First-principles data

* CaIr2B2 (Fddd): r²SCAN+SOC DOS within ~0.2 eV of EF 0.157 states/eV per atom
* Zn7S5Te2 (P1), substitutional P impurity at the S site (site 3 of 5), sublattice concentration 1/10: r2SCAN meta-GGA (remark: doubtful) substitution energy 1.99 eV
* Sc3PtGa5 (P-62m), (10-10) surface, t_film = 22.9 Å: HSE06 hybrid DFT DOS within ~0.2 eV of EF 0.263 states/eV per atom
* Mg8PSe7 (Imma), middle pair: PBEsol+D3(BJ) total spin magnetic moment of the cell 2 μB, largest atomic spin magnetic moment 0.297 μB
* YOs2Si2 (I4/mmm), (100) surface, t_film = 8.2 Å: HSE06 hybrid DFT E_vac − EF 4.63 eV
* K2AgAuS2 (C2/m): DFT (PBEsol) ΔHf -0.70 eV atom⁻¹
* VIr2Zn (P4/mmm), substitutional Cu impurity at the Zn site, sublattice concentration 1/8: HSE06 hybrid DFT substitution energy 0.84 eV
* HfPd2Au (P4/mmm): r2SCAN meta-GGA unit-cell parameter a 3.447 Å, c-axis length 5.707 Å
* AgIn3Sb2Te2 (P-4m2), substitutional Al impurity at the In site (next to 2 Sb and 2 Te), sublattice concentration 1/12: r2SCAN meta-GGA unit-cell parameter a 4.587 Å, c-axis length 13.03 Å, average distance from the dopant site to its 4 nearest neighbors 2.684 Å, relative change in mean atomic volume -1.217 %
* Fe2ZnAl (I4/mmm): r2SCAN meta-GGA DOS within ~0.4 eV of EF 0.530 states/eV per atom, near-EF spin polarization -39.19 %, largest atomic spin magnetic moment 2.674 μB
* HfCo2NiSi5 (P3m1), neutral Si-site vacancy (site 4 of 5), 36-atom simulation cell: r2SCAN meta-GGA DOS within ~0.4 eV of EF 0.329 states/eV per atom
* In3Sn5 (Pmmm), neutral In-site vacancy (next to 2 In and 10 Sn), 32-atom simulation cell: r2SCAN meta-GGA average outward breathing displacement of the defect's nearest neighbours -0.164 Å, largest host-atom relaxation distance 0.455 Å
* Tl2O2ClBr (Pmm2), Se substituting for Br, 1 in 4: r²SCAN+D3(BJ) total spin magnetic moment of the cell 1 μB, largest atomic spin magnetic moment 0.714 μB
* RhCoNiAl3 (P4mm): MACE-MPA-0 (machine-learned potential) ΔHf -0.78 eV atom⁻¹
* MgLaZnIn2 (I-4m2), (100) surface, t_film = 9.0 Å: r²SCAN+rVV10 surface formation energy 1.17 J/m²
* dizirconium silicide (I4/mcm), substitutional In impurity at the Si site, sublattice concentration 1/8: HSE06 hybrid DFT substitution energy 2.31 eV
* ZrNbSb (Pnma), neutral Sb-site vacancy, 24-atom simulation cell: r²SCAN+D3(BJ)-ATM+SOC DOS within ~0.4 eV of EF 0.566 states/eV per atom
* MgHg2Zn2Te5 (R3m): HISS theoretical lowest direct bandgap 1.350 eV, hole conductivity effective mass (directional harmonic mean) 0.213 m_0
* CsZnBr3 (C2/m), (110) surface, t_film = 7.7 Å: HSE06 hybrid DFT theoretical lowest direct bandgap 5.221 eV
* wurtzite zinc telluride (P63mc), substitutional Ge impurity at the Zn site, sublattice concentration 1/18: SOGGA11 (remark: doubtful: it includes the strain energy of another functional's geometry) substitution energy 1.77 eV
* In2GaAl3Sb6 (Pmm2), substitutional Sn impurity at the Al site (site 1 of 2), sublattice concentration 1/6: LAK (remark: doubtful: it includes the strain energy of another functional's geometry) substitution energy 0.94 eV
* Ag2CuAl2 (Imm2), neutral Cu on the Ag site (next to 6 Ag, 2 Al and 4 Cu), 35-atom cell, chemical potentials of the pure elements: BEEF-vdW (remark: doubtful: it includes the strain energy of another functional's geometry) E_form -0.07 eV
* Ba4AgIn (P4/mmm), (101) surface, t_film = 7.9 Å: r2SCAN meta-GGA DOS within ~0.2 eV of EF 0.935 states/eV per atom
* K2PtCl6-type potassium hexahydridosilicate, substitutional O impurity at the H site, sublattice concentration 1/24: TM (remark: doubtful: the moment doesn't fit the electron count, so bands are partly filled on this k-mesh) theoretical largest gap near EF 2.416 eV, theoretical occupied-unoccupied gap 0.000 eV
* Zn3In (Cmcm), (110) surface, t_film = 9.7 Å: DFT (PBEsol) surface formation energy 0.70 J/m²
* SrLaIr4Ge4 (P4/mmm): HSE12s DOS within ~0.4 eV of EF 0.294 states/eV per atom
* Y5SbBi4 (Immm), neutral H interstitial defect, 30-atom cell, chemical potentials of the pure elements: r2SCAN meta-GGA E_form 1.04 eV
* ordered Sc0.2Al0.8N (Cm), neutral H interstitial defect, 50-atom cell, chemical potentials of the pure elements: HSE06 hybrid DFT (remark: doubtful: it includes the strain energy of another functional's geometry) E_form 2.42 eV
* NaAlPb2O6 (R3), neutral Pb-site vacancy (site 1 of 2), 40-atom cell, chemical potentials of the pure elements: DFT (PBEsol) E_form 8.09 eV
* Y3GaS6 (Cmc21), substitutional Pb impurity at the Ga site, sublattice concentration 1/4: DFT (PBEsol) theoretical largest gap near EF 1.067 eV, theoretical occupied-unoccupied gap 0.061 eV; vs expt.: undoped Y3GaS6 (Cmc21): band gap 2.88 eV (powder, optical absorption edge)
* AuIn2 (I4/mcm): DFT (PBEsol) bulk modulus K 79 GPa
* NbRu3Co2Al4 (P4mm), (110) surface, t_film = 4.2 Å: DFT (PBEsol) DOS within ~0.2 eV of EF 1.061 states/eV per atom, near-EF spin polarization -24.68 %, largest atomic spin magnetic moment 1.259 μB